DFT results

[PBE] Zr2CN in P4/mmm, +1.5% uniaxial strain along [001]: mean atomic volume = 12.7 Å³ per atom
[PBEsol] L12 Co3Ti in Pm-3m, under biaxial strain of -1% in the (110) plane: mean atomic volume = 10.9 Å³ per atom; vs observed: unstrained Co3Ti (Pm-3m): volume = 11.38 Å³/atom (diffraction)
[PET-OMat-S (machine-learned potential)] SnAgLi2 in F-43m: wavenumber of the lowest-lying optical phonon at the Brillouin zone centre (negative if imaginary) = 117.5 cm⁻¹
[GW (G0W0@PBEsol)] PbZnSSe in P3m1, +3% uniaxial strain along [0001]: calculated VBM–CBM gap = 0.95 eV
[HSE06@PBE] WSTe, sheet (remark: doubtful): ionization potential (IP) = 5.99 eV
[PET-OMat-S (machine-learned potential)] Co6NbTi in P4/mmm, under biaxial strain of +1.5% in the (001) plane: elastic strain energy = 3.909 meV atom⁻¹, avg. in-plane stress (+ = tension) = 3.417 GPa
[LDA] ordered ZnSe0.4Te0.6 in I-4m2: hole effective mass mh* harmonically averaged over directions = 0.184 m0
[PET-OMat-S (machine-learned potential)] Si6CSn5 in Cm, -1.2% strain applied along the [100] axis: mean atomic volume = 22.2 Å³ per atom
[SCAN] ZrAl2CaO6 in P4/mmm: bulk modulus K = 222 GPa
[PBEsol] ordered WGe0.2Si1.8 in Imm2, -2.4% strain applied along the [010] axis: calculated VBM–CBM gap = 0.00 eV
[PBE] ZrHfMg2O6 in Fm-3m: average electron effective mass = 0.25 m0
[r2SCAN] Mo3W2NbC6 in P3m1, +1.5% strain applied along the [11-20] axis: mean atomic volume = 10.7 Å³ per atom
[PET-OMat-S (machine-learned potential)] CuAu-type copper indium selenide, +2% biaxial strain in (001), no Poisson relaxation: wavenumber of the lowest-lying optical phonon at the Brillouin zone centre (negative if imaginary) = 53.45 cm⁻¹
[PBE+D4] CuNa2F4 in P2_1/c, +2% strain applied along the [010] axis: net spin moment = 0.14 μ_B/atom
[PBEsol] PtHfSe2Te2 in P2/m: mean atomic volume = 24.2 Å³ per atom
[GFN1-xTB (tight binding)] AlGaIn4N6 in P3m1: Voigt–Reuss–Hill shear modulus = 32.10 GPa, VRH Young's modulus = 85.27 GPa, elastic constant C11 = 125.3 GPa, elastic constant C12 = 58.75 GPa, elastic constant C13 = 57.10 GPa, elastic constant C33 = 150.7 GPa